DFT results

formula  symmetry  system  theory  remark  result  experiment
SnHfS$_{4}$  C2/c  -  r²SCAN  -  calculated band-gap energy 0.99 eV  -
Pd$_{2}$LuBaP$_{2}$  C2/m  -  MACE-MPA-0 (machine-learned potential)  -  highest zone-center phonon frequency of the computed cell 269.1 cm^-1  -
MoOBr$_{4}$  P1  -  r2SCAN+rVV10  -  average volume per atom 25.9 Å³ per atom  -
Hf$_{3}$C  Immm  -  HSEsol  -  electronic density of states near the Fermi level (within about 0.2 eV) 0.554 states/eV per atom; average electron speed at the Fermi level 4.395 10⁵ m/s  -
Ga$_{2}$Pt$_{3}$Mn  P$\bar{3}$m1  -  r2SCAN+rVV10  not the ground state  magnetization M 0.71 Bohr magnetons per atom  -
PtB  P6$_{3}$/mmc  -  revTPSS  -  electronic density of states near the Fermi level (within about 0.2 eV) 0.491 states/eV per atom; average electron speed at the Fermi level 5.410 10⁵ m/s  -
TaRu2Ti  Fm-3m  -  HSE06  -  electronic density of states near the Fermi level (within about 0.2 eV) 0.502 states/eV per atom; average electron speed at the Fermi level 4.850 10⁵ m/s  -
TiHfGa6  P4/mmm  -  r²SCAN  doubtful  electronic density of states near the Fermi level (within about 0.2 eV) 0.498 states/eV per atom  -
Zr$_{2}$C  P$\bar{3}$1m  -  rVV10  -  electronic density of states near the Fermi level (within about 0.2 eV) 1.042 states/eV per atom  -
WAlScO$_{6}$  P312  -  PBEsol  without LO-TO splitting  highest-frequency Γ mode without LO–TO splitting 814 cm^-1  -
ZnTe  P6$_{4}$22  +4.5% shear strain between [0001] and [1-100]  PET-OMAD-S (machine-learned potential)  -  strain energy 4.802 meV per atom; shear stress 1.339 GPa  -
VNb$_{2}$HfC$_{4}$  I4/mmm  -  PBEsol  -  bulk modulus B$_{0}$ 297 GPa  -
Al$_{2}$Ga$_{2}$P$_{3}$Sb  Cm  -  r²SCAN  -  average volume per atom 22.4 Å³ per atom  -
GaCs$_{2}$AgF$_{6}$  P$\bar{3}$m1  -  TASK  -  calculated band-gap energy 5.27 eV  -
ordered AlP$_{0.5}$As$_{0.5}$  P3m1  +2.4% biaxial strain in the (0001) plane  GLLB-SC  -  calculated E$_{g}$ (direct) 3.016 eV  -
TiIrRhPb  I-4m2  -  HSE12  -  average volume per atom 15.9 Å³ per atom  -
In$_{3}$AgP$_{2}$Te$_{2}$  P$\bar{4}$m2  -  r²SCAN  -  effective mass of electrons 0.05 m0  -
RhMnTe  F$\bar{4}$3m  -  r²SCAN  -  formation energy from the elements -0.46 eV atom⁻¹  -
Mg3Ga  I4/mmm  -  MACE-MPA-0 (machine-learned potential)  -  min. optical phonon freq. at Γ (imag. as negative) 116.9 cm^-1  -
Ag$_{2}$LuLiP$_{2}$  P$\bar{3}$m1  -  HSE06  -  average volume per atom 17.2 Å³ per atom  -
AlRu$_{3}$Ta$_{4}$  P4/mmm  -  r²SCAN  -  calculated band-gap energy 0.00 eV  -
AlGa$_{3}$N$_{2}$P$_{2}$  Cm  +1.5% uniaxial strain along [010]  PET-OMat-S+D3(BJ) (machine-learned potential)  -  min. optical phonon freq. at Γ (imag. as negative) 83.17 cm^-1  -
V2ZrS5Te  P3m1  on the lattice of V2MoS5Te  r2SCAN+rVV10  -  magnetization M 0.21 Bohr magnetons per atom  -
Cu$_{3}$Pt  Pm$\bar{3}$m  -  AM05+SOC  -  formation energy from the elements -0.12 eV atom⁻¹  formation enthalpy -43.19 kJ/mol, or -0.1119 eV/atom (powder, direct synthesis calorimetry)